DFT results

Be2PN3 (Cmc21); r2SCAN, from the elastic constants; longitudinal sound speed of a polycrystal 12.34 km/s; shear sound speed of a polycrystal 7.77 km/s; Debye temperature from the elastic constants 1281 K
zinc-blende magnesium sulfide; r2SCAN, from the elastic constants; longitudinal sound speed of a polycrystal 6.57 km/s; shear sound speed of a polycrystal 3.20 km/s; Debye temperature from the elastic constants 373 K
alpha-quartz beryllium fluoride; r2SCAN+U, from the elastic constants; longitudinal sound speed of a polycrystal 4.92 km/s; shear sound speed of a polycrystal 3.25 km/s; Debye temperature from the elastic constants 471 K; vs experiment: BeF2 (amorphous): Debye temperature 390 K (low-temperature limit)
Ag₃F₈ (P2₁/c); r2SCAN+U, from the elastic constants; longitudinal sound speed of a polycrystal 2.91 km/s; shear sound speed of a polycrystal 1.52 km/s; Debye temperature from the elastic constants 211 K
CrCoGe (P6₃/mmc); r2SCAN, from the elastic constants; longitudinal sound speed of a polycrystal 5.55 km/s; shear sound speed of a polycrystal 2.81 km/s; Debye temperature from the elastic constants 398 K
ErAgO₂ (R3̄m); r2SCAN, from the elastic constants; longitudinal sound speed of a polycrystal 4.57 km/s; shear sound speed of a polycrystal 2.02 km/s; Debye temperature from the elastic constants 252 K
K₂SiN₂ (Ibam); r2SCAN, from the elastic constants; longitudinal sound speed of a polycrystal 5.26 km/s; shear sound speed of a polycrystal 2.80 km/s; Debye temperature from the elastic constants 316 K
AgCrSe2 (R3m); r2SCAN, from the elastic constants; longitudinal sound speed of a polycrystal 4.11 km/s; shear sound speed of a polycrystal 2.03 km/s; Debye temperature from the elastic constants 244 K; vs experiment: longitudinal speed of sound 3.65 km/s (at room temperature, by the ultrasonic pulse-echo method), transverse speed of sound 1.78 km/s (at room temperature, by the ultrasonic pulse-echo method), Debye temperature 172 K (polycrystal, from elastic constants, from pulse-echo speeds of sound at room temperature)